monoclinic N1 Sc1 Zr3 (space group P2₁/c) was studied in DFT-r2SCAN, where its magnetic polarization J equals 0.088 T and its spin polarization at EF equals -21 %.

tetragonal Cr1 Ga1 Pd14 (space group P4/mmm) was studied in DFT-r2SCAN, where its magnetic polarization J equals 0.14 T and its spin polarization at EF equals 29 %.

NiCu (space group Pmmn) was studied in DFT-r2SCAN, where its magnetic polarization J equals 0.24 T and its spin polarization at EF equals -61 %.

WCr5 (space group Cmmm) was studied in DFT-r2SCAN, where its magnetic polarization J equals 0.016 T and its spin polarization at EF equals -5 %.

orthorhombic Co1 Fe14 Ru1 (space group Cmmm) was studied in DFT-r2SCAN, where its magnetic polarization J equals 2.47 T and its spin polarization at EF equals -53 %.

rhombohedral Ag6 F12 Ti1 (space group R3̄) was studied in DFT-r2SCAN, where its magnetic polarization J equals 0.083 T and its spin polarization at EF equals -100 %.

Within DFT-r2SCAN, cubic Ce1 Mn1 Ni4 (space group F4̄3m) is found to have a magnetic polarization J of 0.71 T and a spin polarization at EF of -49 %. When it is measured, the net moment is 0.823 μB/atom (at 2 K, by magnetisation measurements).

Within r2SCAN+rVV10, monoclinic K2 Pu2 S6 V1 (space group C2/m) is found to have a magnetic polarization J of 0.45 T and a spin polarization at EF of 100 %.

triclinic C₁₂H₁₆Cl₂CuN₄O₈ (space group P1̄) was studied in r2SCAN+rVV10, where its magnetic polarization J equals 0.029 T.

Zr3CoIr2Ga2Al (space group Amm2) was studied in DFT-r2SCAN, where its magnetic polarization J equals 0.058 T and its spin polarization at EF equals 4 %.

Within DFT-r2SCAN, tetragonal Am2 Ba1 S5 Zn1 (space group I4/mcm) is found to have a magnetic polarization J of 0.68 T and a spin polarization at EF of 100 %.

CoRuIr2 (space group I4/mmm) was studied in DFT-r2SCAN, where its magnetic polarization J equals 0.50 T and its spin polarization at EF equals -2 %.